Computed values

Calculations on Cu substituting for Mg in MgHgO2 (R-3m) (1 in 13) with r2SCAN+rVV10 yield a substitution energy of 5.2 eV.
Calculations on TiWP2 (P-3m1) with r2SCAN yield a volume of 15 Å³ per atom.
Calculations on the (10-10) surface plane of NbCoP (P-62m, no. 189) (15.6 Å thick layer) with HISS yield a work function of 3.6 eV.
With PBEsol, we obtain for a Hg<sub>In</sub> center in Ti<sub>2</sub>MnIn (P4/mmm, no. 123) (1 of 8 replaced) a substitution energy of 0.0 eV.
With MACE-MPA-0 (machine-learned potential), we obtain for NaSiGe5 (Cmc21) (remark: doubtful: it relaxed to a cell whose proportions differ from the given one's by over 8%) a formation energy of 0.0 eV per atom.
With r2SCAN, we obtain for the (001) surface plane of Rh<sub>4</sub>Co (C2/m, no. 12) (11.2 Å thick layer) a magnetic moment of 0.9 μB per atom.
With WC, we obtain for Cs<sub>2</sub>ClF (P4/mmm, no. 123) (remark: doubtful: it includes the strain energy of another functional's geometry) an energy of mixing from CsF and CsCl in the Fm-3m structure of 88.51 meV/atom.
With rMS-RPBEl, we obtain for the (10-10) surface plane of Au<sub>3</sub>Cu<sub>3</sub>Ga (P6<sub>3</sub>/m, no. 176) (12.5 Å thick layer) a density of states within about 0.2 eV of the Fermi level of 0.315 states/eV per atom.
With r2SCAN, we obtain for a P<sub>Se</sub> center (site 2 of 5) in Zn<sub>7</sub>Se<sub>5</sub>Te<sub>2</sub> (R3m, no. 160) (1 of 15 replaced) a lattice constant a of 4.076 Å, a lattice constant c of 70.58 Å, a mean distance from the doped site to its 4 nearest neighbours of 2.308 Å and a change in volume per atom of -0.744 %.
Calculations on MnNi<sub>3</sub>Zn<sub>2</sub> (P-3m1, no. 164) with r2SCAN yield a lowest optical phonon at the zone centre (negative if imaginary) of 85.44 cm⁻¹.
With r2SCAN, we obtain for a neutral P vacancy (site 1 of 4) in GaAl7P4As4 (P1) (32-atom cell) a mean outward shift of the defect site's first shell of neighbours of -0.190 Å and a largest shift of a host atom of 0.362 Å.
With r2SCAN, we obtain for the (100) surface plane of ZrTi<sub>2</sub>SiO<sub>8</sub> (Cmmm, no. 65) (9.5 Å thick layer) an ionization energy of 7.1 eV.
Calculations on Mg substituting for Ti (site 2 of 3) in Ti4Mo3Al9 (P4/mmm) (1 in 8) with PBEsol yield a density of states within about 0.4 eV of the Fermi level of 0.654 states/eV per atom.
With mTASK, we obtain for Mn<sub>2</sub>GeI<sub>6</sub> (P-31m, no. 162) (remark: not the ground state) a largest spin moment on one atom of 4.653 μB.
With HSE06, we obtain for hafnium(IV) oxide (HfO<sub>2</sub>) (C2/m, no. 12) a calculated smallest direct gap of 6.622 eV. In experiments on HfO2 (monoclinic, P21/c), the smallest direct gap is 5.61 eV (powder, 300 K, diffuse reflectance).
Calculations on a V<sub>Ga</sub>[0] center in SrGa<sub>2</sub>S<sub>2</sub>Se<sub>2</sub> (Cccm, no. 66) (42-site supercell, all Δμ = 0 relative to the elemental phases) with r2SCAN+rVV10 yield a formation energy of 4.7 eV.
With HSE06, we obtain for TaRuPt<sub>4</sub> (F-43m, no. 216) a calculated band gap of 0.0 eV.
With PBEsol, we obtain for Heusler DyPd2In a lattice constant a of 6.694 Å, a density of 10.85 g/cm³, a mean distance to the nearest neighbour of 2.899 Å and a mean distance from In to its 8 nearest neighbours of 2.899 Å. In experiments on DyPd2In (Fm-3m), a = 6.72 Å (diffraction).
Calculations on AgPdAuSn<sub>4</sub> (P2/m, no. 10) with PBEsol yield a volume of 22 Å³ per atom.
With PBEsol, we obtain for the (100) surface plane of Fe<sub>2</sub>NiP (I-4, no. 82) (8.9 Å thick layer) a work function of 4.6 eV.
With r2SCAN+D3(BJ)-ATM, we obtain for a V<sub>Al</sub>[0] center in GaAlS<sub>2</sub>Se (Cm, no. 8) (periodic cell with 30 atoms) (remark: doubtful) a net spin moment of the cell of 0.992 μB.
With r2SCAN-L, we obtain for a Pb<sub>Tl</sub> center (next to 2 At and 4 Br) in Tl<sub>4</sub>Br<sub>3</sub>At (Cmmm, no. 65) (1 of 16 replaced) (remark: doubtful: it includes the strain energy of another functional's geometry) a substitution energy of 1.4 eV.
With r2SCAN, we obtain for the (101) surface of BaIr2B2 (I4/mmm) (7.4 Å film) a work function of 4.2 eV.
Calculations on Y6CoNiTe2 (Pm) with BEEF-vdW (remark: doubtful: it includes the strain energy of another functional's geometry) yield a formation energy of -0.7 eV per atom.